First-principles data

Compound, Theory, Remark, Lattice constant a [Å], Lattice constant c [Å], lab value
kamiokite (Fe2Mo3O8), r²SCAN+D3, D3 may have made this false, 5.762, 9.858, "a = 5.773, c = 10.054 Å (diffraction)"